crystal	space group	case	expt.	theory	remark	result
CuAuSn	I4/mmm	(001) surface, 12.8 Å film	-	r2SCAN	doubtful: the k-mesh, or the interpolation on it, may be too coarse	DOS near EF (about ±0.2 eV) 0.388 states/eV per atom
monoclinic tantalum niobium oxide Ta3NbO10	Pm	neutral Nb self-interstitial (Nb_i), supercell size: 28 atoms, reference: pure elements	-	MACE-MPA-0 (machine-learned potential)	doubtful: it relaxed to a cell whose proportions differ from the given one's by over 8%	ΔEf 2.03 eV
rock salt aluminum arsenide	Fm-3m	-	AlAs (F-43m): density 3.7 g/cm³	PBEsol	-	unit-cell parameter a 5.254 Å; ρ 4.666 g/cc; mean distance to the closest neighbouring atom 2.627 Å; average bond length from As to its 6 closest atoms 2.627 Å
trigonal SnSiC2	P3m1	neutral Sn vacancy defect (Vac_Sn) (site 3 of 3), simulation box of 36 atoms	-	HSE06	doubtful: the moment doesn't fit the electron count, so bands are partly filled on this k-mesh	calculated maximum gap around the Fermi energy 0.560 eV; calculated HOMO-LUMO gap 0.000 eV; net spin magnetization integrated over the cell 3 μB; largest atomic spin magnetic moment 0.395 μB
tetrataenite (FeNi)	-	(110) facet, film thickness 8.7 Å	-	PBE	doubtful	spin polarization near the Fermi level -58.36 %
BiSb3Te4Se2	-	freestanding sheet	-	SevenNet-l3i5 (machine-learned potential)	-	enthalpy of mixing from the two-dimensional end members Bi2Te2Se and Sb2Te2Se of the same structure type 4.729 meV/atom
beta-silicon nitride	P6_3/m	neutral Si vacancy defect (Vac_Si), simulation box of 28 atoms	undoped Si3N4 (Fd-3m): band gap 5.05 eV	PBEsol	doubtful: the moment doesn't fit the electron count, so bands are partly filled on this k-mesh	calculated maximum gap around the Fermi energy 3.406 eV; calculated HOMO-LUMO gap 0.000 eV
hexagonal vanadium molybdenum nitride VMoN2	P6_3/mmc	(11-20) facet, film thickness 6.9 Å	-	AM05	doubtful: it includes the strain energy of another functional's geometry	specific surface energy 2.82 J/m^2